DFT results

## PtNiTe$_2$ (#160), -0.5% (0001) biaxial strain
PBE+D3(BJ) results
lattice strain perpendicular to the (0001) planes: 0.644 %

## InAlO$_3$ (#221)
DFT-PBEsol results
Hill-averaged Poisson ratio: 0.302
longitudinal sound velocity v$_l$ (polycrystalline): 7.050 km/s
aggregate shear-wave velocity V$_S$: 3.757 km/s
Debye temperature (elastic): 581.0 K

## macedonite (lead titanium oxide), +2.4% (001) biaxial strain
r2SCAN+rVV10 results
V/N: 13 A^3/atom
observed: unstrained PbTiO3 (P4mm): volume 12.68 Å³/atom (298 K, diffraction)

## M-yttrium tantalate (#15)
HSE06+D3(BJ) results
calculated minimum direct band gap: 5.858 eV
observed: band gap 5.0 eV (transmittance)

## Tl$_6$MnO$_4$ (#186)
PBE+U results
enthalpy of formation: -0.9 eV atom⁻¹

## NaCr$_6$Ag$_2$O$_{12}$ (#147)
PBE+U results
largest on-site spin moment: 2.840 μB

## ordered Hf$_{0.25}$Zr$_{0.75}$O$_2$ (#115)
DFT (r2SCAN) results
conduction-band effective mass: 0.90 m₀

## NaBaIn$_2$GaP$_4$ (#111), uniaxial strain ε = -3% along [001]
PET-MAD-S 1.6 (machine-learned potential) results
V/N: 27 A^3/atom

## theta-aluminium oxide, strained +1.5% in shear between [010] and [100]
AM05 results
conduction-band effective mass: 0.38 m₀

## NaFeN (#186), +1% (10$\bar{1}$0) biaxial strain
GW (G₀W₀@LDA) results
calculated minimum direct band gap: 0.687 eV

## Sr$_2$HfSnO$_6$ (#12)
DFT (r2SCAN) results
length of lattice vector a: 9.943 Å
unit cell dimension b: 5.752 Å
unit cell dimension c: 5.779 Å
D$_{calc}$: 7.015 g cm⁻³
mean nearest-neighbour distance: 2.154 Å
lattice parameter β (conventional cell): 125.5 deg

## BaPbZr$_2$O$_6$ (#25)
DFT-PBE results
directionally averaged hole effective mass (harmonic mean): 0.714 m₀

## NaBiZr2O6 (P4/mmm)
SevenNet-0+D3(BJ) (machine-learned potential) results
V/N: 14 A^3/atom

## YRe$_2$SiC (#63), uniaxial strain ε = -1.5% along [100]
DFT-PBE results
calculated energy band gap: 0.0 eV

## B2 CoFe (#221)
r2SCAN+rVV10 results
remark: doubtful: the cells may differ in a second way, such as a distortion that only some of them made, so their differences needn't come from the stated change
electronic DOS in a window of about ±0.4 eV centered on the Fermi energy: 0.348 states/eV per atom
spin polarization near the Fermi level: -23.32 %
largest on-site spin moment: 3.099 μB
observed: ordered moment 3 μB (CuZn type, for Fe, ordered state)

## Mg4H7F (Amm2), -1.5% uniaxial strain along [010], other dimensions held
DFT-PBEsol results
energy relative to the unstrained structure: 0.929 meV per atom
uniaxial stress (+ tensile, − compressive): -1.670 GPa

## RuCo2NiSi8 (Pmmm)
DFT-PBEsol results
enthalpy of formation: -0.5 eV atom⁻¹

## fluorite-type cobalt disilicide (#225), +1.6% (110) biaxial strain
PET-MAD-S 1.6 (machine-learned potential) results
remark: without LO-TO splitting
ω$_{max}$(Γ): 312 cm⁻¹

## vacancy-ordered double perovskite cesium hexachlorostannate(IV) (#225), -2% (110) biaxial strain
PET-OMAD-S (machine-learned potential) results
energy relative to the unstrained structure: 1.878 meV per atom
mean in-plane stress σ$_∥$ (positive = tensile): -0.488 GPa

## Fe$_5$Pt$_3$Ni$_2$ (#123), uniaxial strain ε = -0.75% along [100]
DFT-PBE results
net magnetic moment μ: 1.6 μ_B/atom

## ZrNbN2 (P-6m2)
DFT (LDA) results
electronic DOS in a window of about ±0.2 eV centered on the Fermi energy: 0.370 states/eV per atom
mean Fermi velocity ⟨v$_F$⟩: 4.420 10⁵ m/s

## Pb$_3$Zr$_2$TiO$_9$ (#38), external pressure of 2 GPa
PBE0 results
calculated minimum direct band gap: 4.741 eV

## RbMn$_7$O$_{12}$ (#204)
PBE+U results
length of lattice vector a: 7.522 Å

## Ti$_3$Nb$_2$C$_2$N$_3$ (#160), +0.75% (0001) biaxial strain
MACE-MPA-0 (machine-learned potential) results
V/N: 10 A^3/atom